First-principles data

## fcc platinum
revPBE results
single-crystal elastic constant C44: 67.73 GPa
Poisson's ratio (Hill): 0.390
speed of sound (longitudinal, polycrystalline): 3.869 km/s
S-wave velocity of the polycrystalline material: 1.645 km/s
Debye temperature derived from elastic moduli: 220.6 K
lab value: C44 77 GPa (fcc), Poisson's ratio 0.39 (298 K), longitudinal speed of sound 4080 m/s (fcc, 293 K), transverse speed of sound 1730 m/s (293 K), Debye temperature 237 K (compiled low-temperature limit)

## BiInGa2O6 [R3]
SevenNet-l3i5 (machine-learned potential) results
single-crystal elastic constant C44: 50.79 GPa
Poisson's ratio (Hill): 0.341
speed of sound (longitudinal, polycrystalline): 5.385 km/s
S-wave velocity of the polycrystalline material: 2.644 km/s
Debye temperature derived from elastic moduli: 382.4 K

## rock-salt zirconium mononitride
GGA-PBEsol results
single-crystal elastic constant C44: 122.6 GPa
Poisson's ratio (Hill): 0.253
speed of sound (longitudinal, polycrystalline): 8.080 km/s
S-wave velocity of the polycrystalline material: 4.648 km/s
Debye temperature derived from elastic moduli: 676.5 K
lab value: C44 138 GPa (rock salt), Poisson's ratio 0.25, Debye temperature 515 K (B1, calorimetric, computed per mole of metal atoms only, low-temperature specific heat)

## PbSn2SSe2 [P3m1]
PET-OMAD-S (machine-learned potential) results
single-crystal elastic constant C44: 43.66 GPa
Poisson's ratio (Hill): 0.308
speed of sound (longitudinal, polycrystalline): 3.539 km/s
S-wave velocity of the polycrystalline material: 1.862 km/s
Debye temperature derived from elastic moduli: 208.9 K

## CdZnS2 [P3m1], on the lattice of CdZnSe2
Stillinger-Weber (force field) results
single-crystal elastic constant C44: 32.23 GPa

## Cd6Se5Te [P3m1]
SevenNet-0 (machine-learned potential) results
single-crystal elastic constant C44: 10.38 GPa
Poisson's ratio (Hill): 0.374
speed of sound (longitudinal, polycrystalline): 3.264 km/s
S-wave velocity of the polycrystalline material: 1.462 km/s
Debye temperature derived from elastic moduli: 156.4 K

## MoSiC2 [P-4m2]
PET-OMat-S (machine-learned potential) results
single-crystal elastic constant C44: 57.22 GPa

## CrFeZnTl [P4mm]
SevenNet-0 (machine-learned potential) results
remark: not the ground state
single-crystal elastic constant C44: 14.91 GPa
Poisson's ratio (Hill): 0.423

## barium hexafluoroplumbate [R-3m]
SevenNet-0 (machine-learned potential) results
single-crystal elastic constant C44: 11.52 GPa
Poisson's ratio (Hill): 0.374
speed of sound (longitudinal, polycrystalline): 3.268 km/s
S-wave velocity of the polycrystalline material: 1.467 km/s
Debye temperature derived from elastic moduli: 192.9 K

## MnPtNi6 [P4/mmm]
PET-OMat-S (machine-learned potential) results
single-crystal elastic constant C44: 116.5 GPa

## PbCdTe2 [P3m1]
GGA-PBE results
single-crystal elastic constant C44: -7.86 GPa

## SnSi3CGe3 [R3m]
GFN1-xTB (tight binding) results
single-crystal elastic constant C44: 22.65 GPa
Poisson's ratio (Hill): 0.366
Vickers hardness predicted by an empirical model: 4.036 GPa
speed of sound (longitudinal, polycrystalline): 5.348 km/s
S-wave velocity of the polycrystalline material: 2.459 km/s
Debye temperature derived from elastic moduli: 302.3 K

## Sc4InN5 [R-3m]
MACE-MPA-0 (machine-learned potential) results
single-crystal elastic constant C44: 110.0 GPa

## hcp cadmium metal [P63/mmc]
CHGNet 0.3.0 (machine-learned potential) results
single-crystal elastic constant C44: 2.95 GPa
Poisson's ratio (Hill): 0.448
speed of sound (longitudinal, polycrystalline): 2.325 km/s
S-wave velocity of the polycrystalline material: 0.711 km/s
Debye temperature derived from elastic moduli: 85.27 K
lab value: C44 18.5 GPa (hcp, single crystal), Poisson's ratio 0.3 (293 K, isotropic solid), longitudinal speed of sound 2780 m/s (293 K), transverse speed of sound 1.5 km/s (293 K, isotropic solid), Debye temperature 209 K (A3)

## YSi2TaO8 [I-4]
MACE-MPA-0 (machine-learned potential) results
single-crystal elastic constant C44: 65.93 GPa
Poisson's ratio (Hill): 0.308
speed of sound (longitudinal, polycrystalline): 7.243 km/s
S-wave velocity of the polycrystalline material: 3.812 km/s
Debye temperature derived from elastic moduli: 583.5 K

## Hg7S5Se2 [R3m]
Stillinger-Weber (force field) results
single-crystal elastic constant C44: 20.22 GPa

## CdCl2-type nickel dichloride
vdW-DF-cx results
single-crystal elastic constant C44: 7.36 GPa
maximum atom-resolved spin moment: 1.424 Bohr magnetons
Poisson's ratio (Hill): 0.263
lab value: ordered moment 2.11 μB (CdCl2 type, for Ni)

## In3PAsSb [P3m1]
GGA-PBEsol results
remark: doubtful
single-crystal elastic constant C44: 21.81 GPa
Poisson's ratio (Hill): 0.321
Vickers hardness predicted by an empirical model: 3.236 GPa
speed of sound (longitudinal, polycrystalline): 3.877 km/s
S-wave velocity of the polycrystalline material: 1.992 km/s
Debye temperature derived from elastic moduli: 215.4 K

## Lu2AsBi [R-3m]
MACE-MPA-0 (machine-learned potential) results
single-crystal elastic constant C44: 52.08 GPa
Poisson's ratio (Hill): 0.264
speed of sound (longitudinal, polycrystalline): 3.380 km/s
S-wave velocity of the polycrystalline material: 1.914 km/s
Debye temperature derived from elastic moduli: 213.1 K

## Pb2SnTiO6 [P4/mmm]
SevenNet-l3i5 (machine-learned potential) results
single-crystal elastic constant C44: 72.41 GPa

## CdHgZn2Se4 [P3m1]
GGA-PBEsol results
single-crystal elastic constant C44: 15.67 GPa

## Zr2FeCu3 [R-3m]
EAM (force field) results
single-crystal elastic constant C44: 53.21 GPa
Poisson's ratio (Hill): 0.306
speed of sound (longitudinal, polycrystalline): 5.260 km/s
S-wave velocity of the polycrystalline material: 2.783 km/s
Debye temperature derived from elastic moduli: 384.5 K

## Y3CdAlS7 [P63]
PET-MAD-S 1.6 (machine-learned potential) results
single-crystal elastic constant C44: 37.81 GPa
Poisson's ratio (Hill): 0.252
speed of sound (longitudinal, polycrystalline): 5.033 km/s
S-wave velocity of the polycrystalline material: 2.898 km/s
Debye temperature derived from elastic moduli: 345.6 K

## MoGeSi [I4mm]
GGA-PBEsol results
single-crystal elastic constant C44: 175.1 GPa

## HfTiS4 [P-3m1]
PET-OMat-S+D3(BJ) (machine-learned potential) results
single-crystal elastic constant C44: 15.87 GPa
Poisson's ratio (Hill): 0.218

## ordered Cd0.5Zn0.5Te [R3m]
PET-MAD-S 1.6 (machine-learned potential) results
single-crystal elastic constant C44: 16.22 GPa
Poisson's ratio (Hill): 0.307
speed of sound (longitudinal, polycrystalline): 3.423 km/s
S-wave velocity of the polycrystalline material: 1.807 km/s
Debye temperature derived from elastic moduli: 189.9 K

## ZrTa2B3 [P-3m1]
MACE-MPA-0 (machine-learned potential) results
single-crystal elastic constant C44: 180.5 GPa

## FePtNi2 [P4mm]
EAM (force field) results
single-crystal elastic constant C44: 99.87 GPa
Poisson's ratio (Hill): 0.368
speed of sound (longitudinal, polycrystalline): 4.300 km/s
S-wave velocity of the polycrystalline material: 1.966 km/s
Debye temperature derived from elastic moduli: 290.3 K

## Fe2Co2Au3 [I4mm]
EAM (force field) results
remark: doubtful: it relaxed to a cell whose proportions differ from the given one's by over 8%
single-crystal elastic constant C44: 79.70 GPa

## ordered Sc0.5In0.5N [R-3m]
PET-OMAD-S+D3(BJ) (machine-learned potential) results
single-crystal elastic constant C44: 94.30 GPa

## Na2TaNbO6 [P4/m]
SevenNet-l3i5 (machine-learned potential) results
single-crystal elastic constant C44: 72.40 GPa
Poisson's ratio (Hill): 0.198
speed of sound (longitudinal, polycrystalline): 6.813 km/s
S-wave velocity of the polycrystalline material: 4.179 km/s
Debye temperature derived from elastic moduli: 593.6 K

## Ge3Hf3N8 [P-6]
PET-OMat-S (machine-learned potential) results
single-crystal elastic constant C44: 27.55 GPa
Poisson's ratio (Hill): 0.382
speed of sound (longitudinal, polycrystalline): 5.229 km/s
S-wave velocity of the polycrystalline material: 2.286 km/s
Debye temperature derived from elastic moduli: 312.1 K